DFT (PBEsol) run on Cd3MgS4 [P-4m2] finished: Debye temperature from elastic constants = 236.6 K
DFT (PBEsol) run on TiTaAl2 [P4/mmm] finished: Debye temperature from elastic constants = 416.7 K
PET-OMAD-S (machine-learned potential) run on K3LiI4 [Pm-3m] finished: Debye temperature from elastic constants = 135.3 K
DFT (PBEsol) run on orthorhombic As3 B1 Ga1 In1 [Imm2] finished: Debye temperature from elastic constants = 323.4 K
DFT (PBEsol) run on hexagonal K1 P1 Sn1 [P6_3mc] finished: Debye temperature from elastic constants = 253.1 K
DFT (PBEsol) run on TiHfCN [P3m1] finished: Debye temperature from elastic constants = 595.4 K
DFT (PBEsol) run on AlB2-type ScB2 finished: Debye temperature from elastic constants = 1124 K [experiment: Debye temperature 550 K (calorimetric, low temperature, acoustic modes only convention, low-temperature heat capacity)]
DFT (PBEsol) run on trigonal Ga1 Ge1 H1 Sr1 [P3m1] finished: Debye temperature from elastic constants = 355.2 K
DFT (PBEsol) run on C54 TiSi2, external pressure of 4 GPa finished: Debye temperature from elastic constants = 754.1 K [experiment: TiSi2 (Fddd) at ambient pressure: Debye temperature 727 K (single crystal, from elastic constants, Hill average of Nakamura's measured single-crystal elastic constants)]
GFN1-xTB (tight binding) run on tetragonal C4 Si3 Ti1 [P-4m2] finished: Debye temperature from elastic constants = 754.2 K
DFT (r2SCAN) run on trigonal Hf1 Si1 W1 [P3m1] finished: Debye temperature from elastic constants = 215.1 K
DFT (PBEsol) run on WAs2 [C2/m] finished: Debye temperature from elastic constants = 379.8 K
DFT (r2SCAN) run on tetragonal C2 Hf1 Nb1 [P4/mmm] finished: Debye temperature from elastic constants = 649.7 K
PET-OMAD-S (machine-learned potential) run on tetragonal Al1 Cd1 In1 Se4 [I-4] finished: Debye temperature from elastic constants = 206.1 K
DFT (PBEsol) run on tetragonal Ta1 Ti1 W2 [P4/mmm] finished: Debye temperature from elastic constants = 274.7 K
DFT (PBEsol) run on hexagonal As1 Rb1 Sn1 [P6_3mc] finished: Debye temperature from elastic constants = 193.7 K
DFT (r2SCAN) run on trigonal C1 Hf2 O1 [P-3m1] finished: Debye temperature from elastic constants = 447.8 K
DFT (PBEsol) run on hexagonal Al1 Cu1 [P6_3/mmc] finished: Debye temperature from elastic constants = 431.2 K
DFT (PBE) run on RbKMg2F6 [Fm-3m] finished: Debye temperature from elastic constants = 479.4 K
DFT (LDA) run on tetragonal C2 Hf1 Ta1 [P4/mmm] finished: Debye temperature from elastic constants = 592.3 K
DFT (PBEsol) run on anatase TiO2 [I41/amd], at 5 GPa finished: Debye temperature from elastic constants = 578.2 K [experiment: TiO2 (tetragonal) at ambient pressure: Debye temperature 760 K (single crystal)]
DFT (PBE) run on orthorhombic Cd1 Cl2 [Pnnm] finished: Debye temperature from elastic constants = 195.0 K
DFT (PBEsol) run on tetragonal B1 Ga1 P2 [P-4m2] finished: Debye temperature from elastic constants = 618.9 K
DFT (PBE) run on rocksalt LaS [Fm-3m] finished: Debye temperature from elastic constants = 291.9 K [experiment: Debye temperature 276 K (NaCl type, calorimetric, from specific heat at helium temperatures)]
DFT (PBEsol) run on zincblende GaSb [F-43m], under biaxial strain of +2% in the (001) plane finished: Debye temperature from elastic constants = 253.3 K [experiment: unstrained GaSb (F-43m): Debye temperature 266 K]
DFT (PBEsol) run on α-Zr finished: Debye temperature from elastic constants = 254.9 K [experiment: Debye temperature 288 K (hexagonal, mean characteristic temperature)]
DFT (r2SCAN) run on trigonal Mo1 N1 Zr1 [P3m1] finished: Debye temperature from elastic constants = 519.8 K
DFT (PBEsol) run on ScInN2 [P-4m2] finished: Debye temperature from elastic constants = 394.6 K
DFT (PBEsol) run on cubic Ag1 Br4 Cu3 [Pm-3m] finished: Debye temperature from elastic constants = 179.4 K, density of states within about 0.4 eV of the Fermi energy = 0.330 states/eV per atom
DFT (r2SCAN) run on tetragonal Ge2 Ta1 Ti1 [P4/mmm] finished: Debye temperature from elastic constants = 339.9 K
DFT (PBEsol) run on Sn2GeSi [P-4m2], +3.6% biaxial strain in the (001) plane finished: Debye temperature from elastic constants = 279.9 K
DFT (r2SCAN) run on B2 ScCd [Pm-3m] finished: Debye temperature from elastic constants = 296.4 K